Computed values

Within r²SCAN, Li2HfWO6 (space group R3) is found to have a theoretical largest gap near EF of 3.315 eV and a theoretical electronic gap between occupied and empty levels of 3.315 eV.
Within HSEsol, AlN (space group F-43m) is found to have a theoretical largest gap near EF of 4.495 eV and a theoretical electronic gap between occupied and empty levels of 4.495 eV. Experimentally, it has a band gap of 5.34 eV (zincblende).
MgZnSe2 (space group Cm) was studied in LDA, where its theoretical largest gap near EF equals 1.568 eV and its theoretical electronic gap between occupied and empty levels equals 1.568 eV.
The neutral Ga_{Al} defect in InGa2AlO6 (space group R3) (40-atom cell) was studied in LDA, where its theoretical largest gap near EF equals 2.183 eV and its theoretical electronic gap between occupied and empty levels equals 2.183 eV.
Within optB88-vdW, I substituting for S (site 2 of 2) in Mo2SSe3 (space group P3m1) (1 in 6) is found to have a theoretical largest gap near EF of 0.446 eV and a theoretical electronic gap between occupied and empty levels of 0.000 eV.
The neutral Vac_{F} defect in rutile MgF2 (under +1.5% of biaxial strain in the (001) plane, 24-atom cell) was studied in GGA-PBE, where its theoretical largest gap near EF equals 4.716 eV and its theoretical electronic gap between occupied and empty levels equals 0.475 eV. Measurements on undoped MgF2 (P42/mnm) find a band gap of 12.4 eV (reflectance).
Within HSE06, lithium niobate-type ZnGeO3 is found to have a theoretical largest gap near EF of 3.500 eV and a theoretical electronic gap between occupied and empty levels of 3.500 eV.
Within HSE06@PBE, AlB6N7 (space group R3) is found to have a theoretical largest gap near EF of 5.240 eV and a theoretical electronic gap between occupied and empty levels of 5.240 eV.
Within PBE+D3, the Pb_{Ga} defect in GaAlO3 (space group R-3) (1 in 8) is found to have a theoretical largest gap near EF of 1.975 eV and a theoretical electronic gap between occupied and empty levels of 0.000 eV. In the lab, GaAlO3 (alloy, R-3c) shows a band gap of 6.45 eV (film, XPS energy-loss onset).
The Zr_{Hf} defect (site 3 of 3) in Hf3S5Se (space group P3m1) (1 in 12) was studied in HSE06@PBE, where its theoretical largest gap near EF equals 1.390 eV and its theoretical electronic gap between occupied and empty levels equals 1.390 eV. In the lab, undoped Hf3S5Se (alloy, P-3m1) shows a band gap of 1.73 eV (300 K, optical absorption edge).
The Nb_{W} defect (next to 6 Te) in WSeTe (space group P-6m2) (under -0.5% of biaxial strain in the (0001) plane, 1 in 8) was studied in rev-vdW-DF2, where its theoretical largest gap near EF equals 0.474 eV and its theoretical electronic gap between occupied and empty levels equals 0.000 eV.
The neutral Vac_{O} defect (site 2 of 4) in Sn2GeSiO8 (space group Cmm2) (24-atom cell) was studied in HSE06@PBE, where its theoretical largest gap near EF equals 3.080 eV and its theoretical electronic gap between occupied and empty levels equals 3.080 eV.
Within r²SCAN, Sb substituting for Te (site 2 of 3) in Be2Zn3Se2Te3 (space group Cm) (1 in 9) (remark: doubtful: the moment doesn't fit the electron count, so bands are partly filled on this k-mesh) is found to have a theoretical largest gap near EF of 0.886 eV and a theoretical electronic gap between occupied and empty levels of 0.000 eV.
Within PBE0, the neutral Vac_{Sb} defect in BiSbSe3 (space group R3m) (35-atom cell) (remark: doubtful) is found to have a theoretical largest gap near EF of 0.895 eV and a cell spin magnetic moment of 1 Bohr magnetons.
The N_{O} defect in cuprite Cu2O (12.5% N) was studied in PBEsol+D3, where its theoretical largest gap near EF equals 0.576 eV and its theoretical electronic gap between occupied and empty levels equals 0.000 eV. In experiments on undoped Cu2O (Pn-3m), the band gap is 2.2 eV (direct).
Within LAK, zinc-blende SiGe (space group F-43m) is found to have a theoretical largest gap near EF of 1.185 eV and a theoretical electronic gap between occupied and empty levels of 1.185 eV. As measured, Si0.5Ge0.5 (alloy, amorphous) has an optical gap of 1.43 eV (film, hydrogenated a-Si,Ge:H, about 50 at.% Ge, magnetron sputtered, Tauc plot).
Within r2SCAN+rVV10, a neutral Ti vacancy in Ba4Ti2PtO10 (space group Cmce) (34-atom cell) is found to have a theoretical largest gap near EF of 1.887 eV and a theoretical electronic gap between occupied and empty levels of 0.000 eV.
The Ba_{Sr} defect in SrIn2P2 (space group P63/mmc) (1 in 6) was studied in HSE06@PBE, where its theoretical largest gap near EF equals 0.742 eV and its theoretical electronic gap between occupied and empty levels equals 0.742 eV.
Ga5AlAs6 (space group P3m1) was studied in revPBE+D3, where its theoretical largest gap near EF equals 0.767 eV and its theoretical electronic gap between occupied and empty levels equals 0.767 eV.
Within r2SCAN+D3(BJ), epsilon-GaTe is found to have a theoretical largest gap near EF of 0.688 eV and a theoretical electronic gap between occupied and empty levels of 0.688 eV. Experimentally, GaTe (layered, C2/m) has a band gap of 1.66 eV (300 K).
Within HSE06, TiSiC2 (space group R3m) is found to have a theoretical largest gap near EF of 2.058 eV and a theoretical electronic gap between occupied and empty levels of 2.058 eV.
Within HSE06, open-framework Si (Si24) is found to have a theoretical largest gap near EF of 1.059 eV and a theoretical electronic gap between occupied and empty levels of 1.059 eV. In experiments on Si (Cmcm), the band gap is 1.35 eV (Si24, quasi-direct).
The neutral Vac_{Zr} defect (site 2 of 2) in Zr2GeSiO8 (space group I-4) (24-atom cell) was studied in WC, where its theoretical largest gap near EF equals 3.094 eV and its theoretical electronic gap between occupied and empty levels equals 0.000 eV.
Within GGA-PBEsol, the neutral Vac_{Al} defect (site 2 of 2) in InGaAl2O6 (space group R3) (40-atom cell) is found to have a theoretical largest gap near EF of 2.672 eV and a theoretical electronic gap between occupied and empty levels of 0.000 eV.